- LiZnScO3 [Pnma]: HSE06 theoretical direct band gap 4.97 eV
- Ba2In2Te3 [R-3m], (10-14) face: r2SCAN+rVV10 surface energy γ 0.4 J m⁻²
- BaCaNi3Ge2 [Pmma], (001) surface: RPBE *CH3 adsorption energy ΔE from RPBE 0.38 eV
- Ba2IF3 [P4/nmm]: HISS theoretical bandgap energy Eg from HISS 5.61 eV, offset of the lowest direct gap above the band gap calculated with HISS 0.00 eV
- Cs3Pt2Cu [R-3c]: PBEsol crystal density 6.92 g/cm³, N(EF) 0.59 per eV per atom
- SnSi9 [Cc], (041) surface: r²SCAN (remark: may be polar) surface energy γ 1.4 J m⁻²
- CaY2ZnAl2Hf2O12 [I-42d]: r2SCAN+U ΔSCF, scaled to measurement estimated lowest 4f→5d absorption energy of Ce³⁺ 3.12 eV
- Rb2Bi4O11 [C2/m]: HSE06 theoretical bandgap energy 1.7 eV
- Sb2Po3 [R-3m]: r2SCAN+D4 formation enthalpy 0.0 eV/atom
- full-Heusler Pd2MnSb: r²SCAN crystal density 9.69 g/cm³, crystal binding energy relative to isolated atoms 3.94 eV/atom, N(EF) 0.33 per eV per atom
- Rb3SbTe4 [Pnma]: r2SCAN+rVV10 theoretical direct band gap 1.02 eV
- GdAlO3 [R-3c]: r²SCAN theoretical bandgap energy 4.5 eV; vs expt.: GdAlO3 (Pnma): optical gap = 7.08 eV (host exciton energy)
- Ni6P2S [P-62m]: r2SCAN+rVV10 B0 197 GPa
- MnCrZrO7 [P-3]: r2SCAN+U+rVV10 (remark: the magnetic order is undecided) max. atomic moment 2.61 μ_B, saturation magnetization 0.28 T, energetic preference for ferromagnetism over the lowest-lying alternative ordering 0.0 meV per magnetic atom
- Rb2BeSiTe2Se2 [Cc]: r2SCAN+rVV10 crystal density 4.18 g/cm³, energy above the lowest-energy combination of other phases 22 meV atom⁻¹, crystal binding energy relative to isolated atoms 3.50 eV/atom
- InGaTa4Te4 [C2/m]: r²SCAN (remark: metallic, and in good metals electrons carry most of the heat) Debye velocity vD 1.32 km/s, highest acoustic velocity v_max over all propagation directions 4.66 km/s, slowest speed of sound in any crystal direction 0.84 km/s, longitudinal acoustic impedance of the polycrystalline aggregate 21.5 MRayl, minimum lattice thermal conductivity at 300 K (Cahill model) 0.32 W/(m·K)
- Ni7Al2O10 [P-1]: r2SCAN+U theoretical bandgap energy 3.0 eV
- NdNiGa [P4/nmm]: r²SCAN crystal density 7.47 g/cm³, N(EF) 0.666 per eV per atom
- tetragonal scheelite BiVO4 [I41/a]: r²SCAN B0 138 GPa; vs expt.: BiVO4 (C2/c): bulk modulus = 150 GPa
- MgO, Cu(i): r²SCAN volume change on inserting one Cu atom 28.9 Å³, change in total magnetic moment of the cell on adding one Cu atom 0.00 μ_B
- GdCu5In [R-3m]: r²SCAN theoretical bandgap energy 0.0 eV
- GeSb2S4 [R-3m]: r2SCAN+rVV10 shear modulus 26 GPa, Young's modulus E 65 GPa
- HfTiN2 [P63/mmc]: r²SCAN V/N 11 Å³/atom
- Ba2CaO2F2 [I4/mmm]: r²SCAN B0 70 GPa
- Mn3Si [I4/mmm]: r2SCANh crystal density 5.77 g/cm³, energy above the lowest-energy combination of other phases 42 meV atom⁻¹; vs expt.: Mn3Si (cubic, Fm-3m): density = 6.6 g/cm³ (theoretical density)
- AlHf2TaN4 [P63mc]: r²SCAN shear modulus 143 GPa, Young's modulus E 360 GPa
- Cu4Si4As4SeS3 [Pm], interstitial H: the study of a defect (r2SCAN, against HSE06's band edges) energy of formation of the defect with the Fermi energy at the gap centre, in the growth limit that favours it 1.56 eV
- eta-Mn3N2 [I4/mmm]: r²SCAN formation enthalpy -0.6 eV/atom; vs expt.: formation enthalpy = -191.6 kJ/mol, or -0.39722 eV/atom (η, 298 K)
- MgRu4Os2Al2Si7 [P-1]: r²SCAN theoretical bandgap energy 0.3 eV
- Ti3Cu2CdGa6 [P4/mmm]: r2SCAN+rVV10 shear modulus 72 GPa, Young's modulus E 180 GPa
- Si2AsH4 [R-3]: r²SCAN shear modulus 3 GPa, Young's modulus E 7 GPa
- Be27PoS26 [R3m]: r²SCAN V/N 15 Å³/atom